Calculated properties

When Ca5Cr3O13 (space group P63/m) (double counting: following, bands: pbesol, kelvin: 600) is calculated with PBEsol+DMFT at 600 K, paramagnetic, the DMFT spectral gap in the paramagnetic state is 0.0 eV, the DFT+DMFT mass enhancement factor is 1.56, the electronic specific heat coefficient γ per formula unit from dynamical mean-field theory is 128.4 mJ/(mol K²), the largest dynamically screened local magnetic moment along a single axis in the paramagnetic phase (DMFT) is 0.66 μ_B and the largest equal-time local moment along one axis in DMFT is 1.72 μ_B.

We ran PBEsol+DMFT at 600 K with a fixed double counting on Ti3SiC (space group Cmcm) and found that its relative DMFT spectral weight of the magnetic ions at the poorer gap edge (taken as 0 for no gap or a gap set by a wide band) is 0.00 %.

When MnO (space group P42/mnm, No. 136) is calculated with r2SCAN+U, the net spin moment is 0.00 Bohr magnetons per atom.

When LaBiRuO5 (space group P-1) is calculated with r2SCAN+rVV10, the max. atomic moment is 1.00 μ_B, the magnetization is 0.00 T and the E(lowest non-FM order) − E(FM) is -17 meV per magnetic atom.

When WInN3 (space group Cmme, No. 67) is calculated with r2SCANh, the average volume per atom is 19.4 Å3/atom.

When Mn2Rb7I11 (space group P1, No. 1) is calculated with r2SCAN+U+rVV10, the density ρ is 3.93 g cm⁻³ and the formation energy ΔEcp relative to the most competing phases is 31 meV atom⁻¹.

When GaBa4LiSb4 (space group I222, No. 23) is calculated with r2SCAN+rVV10, the density ρ is 5.13 g cm⁻³, the formation energy ΔEcp relative to the most competing phases is -1 meV atom⁻¹ and the cohesion energy is 3.59 eV atom⁻¹.

We ran r2SCAN+rVV10 on Mn3ScP3 (space group P21/m, No. 11) and found that its average volume per atom is 14.7 Å3/atom.

We ran r2SCAN+U on szomolnokite (FeSO4·H2O) and found that its K0 is 52 GPa. Measurements on FeSO4·H2O (C2/c) find a bulk modulus of 45.2 GPa (high-pressure XRD).

When a (110) slab of Heusler TiCo2Ge is calculated with DFT (r2SCAN), the work function Φ is 4.39 eV.

We ran LDA+U on GaFeO3 (space group C2/m, No. 12) and found that its spin-spiral wavenumber q (generalised Bloch theorem) is 320 ° per nm.

We ran DFT (r2SCAN) on Cu3Au-type Pt3V and found that its density ρ is 17.83 g cm⁻³, its formation energy ΔEcp relative to the most competing phases is -22 meV atom⁻¹, its cohesion energy is 5.95 eV atom⁻¹ and its density of states at the Fermi energy is 0.95 per eV per atom.

When FeCoNiCuO4 (space group P4/nmm, No. 129) is calculated with r2SCAN+U, the net spin moment is 0.00 Bohr magnetons per atom.

When Li2FeVO4 (space group I-4m2) is calculated with r2SCAN+U, the K0 is 138 GPa.

We ran DFT (r2SCAN) on Pt5Sr3Ba (space group Pbcm, No. 57) and found that its formation energy ΔEcp relative to the most competing phases is 8 meV atom⁻¹ and its density of states at the Fermi energy is 0.30 per eV per atom.

We ran DFT (r2SCAN) on In3Ir12HfB2 (space group P-4m2, No. 115) and found that its G is 124 GPa and its elastic modulus is 324 GPa.

We ran r2SCAN+rVV10 on Ti2SeS2 (space group C2/m, No. 12) and found that its formation enthalpy is -1.57 eV atom⁻¹.

We ran DFT (r2SCAN) on NiTa2H3 (space group Pna21, No. 33) and found that its G is 89 GPa and its elastic modulus is 235 GPa.

When Fe6Ca5O14 (space group Cm, No. 8) is calculated with r2SCAN, by a search for non-collinear orders, the M_tot (noncollinear) is 0.00 μB per formula unit.

We ran r2SCAN+U+rVV10 on CuCoO5As (space group P-1, No. 2) and found that its density ρ is 4.86 g cm⁻³ and its formation energy ΔEcp relative to the most competing phases is 123 meV atom⁻¹.

We ran DFT (r2SCAN) on a (110) slab of NaGeRuO5 (space group C2/c, No. 15) and found that its ionization energy is 5.66 eV.

When Fe2GeO5 (space group Pbam) is calculated with r2SCAN+U, the G is 53 GPa and the elastic modulus is 141 GPa.

We ran hybrid DFT (HSE06) on NiZnP2 (space group P-3m1) and found that its Heyd–Scuseria–Ernzerhof (HSE06) bulk modulus B is 118 GPa, its G_HSE06 is 36 GPa and its elastic modulus E at the HSE06 level is 99 GPa.

When OsCs3O6 (space group P63/mmc, No. 194) is calculated with hybrid DFT (HSE06), the calculated electronic band gap is 2.47 eV.

We ran the RPA on the bulk modulus (on r2SCAN's orbitals) on Zr7N8 (space group P-1) and found that its random phase approximation (RPA) bulk modulus B is 246 GPa.

We ran hybrid DFT (HSE06) on FeZnBaKO4 (space group P-1, No. 2) and found that its calculated minimum direct band gap is 3.90 eV.

When Zr11P4S24 (space group C2/m, No. 12) is calculated with r2SCAN+rVV10, the K0 is 34 GPa.

We ran r2SCAN+rVV10 on a (211) slab of chalcopyrite SnMgSb2 and found that its E_surf is 0.64 J/m².

We ran r2SCAN+rVV10 on VSc2Te5 (space group C2/m, No. 12) (remark: the magnetic order is undecided) and found that its net spin moment is 0.28 Bohr magnetons per atom.

When Ni6TeO6F6 (space group R-3, No. 148) is calculated with DFT (r2SCAN), the average volume per atom is 12.0 Å3/atom.

When Fe2BaO4 (space group Cc, No. 9) is calculated with r2SCAN+U, the calculated minimum direct band gap is 2.19 eV.

When TaGaCo2S6 (space group P3m1, No. 156) is calculated with r2SCAN+rVV10 (remark: the magnetic order is undecided), the net spin moment is 0.05 Bohr magnetons per atom.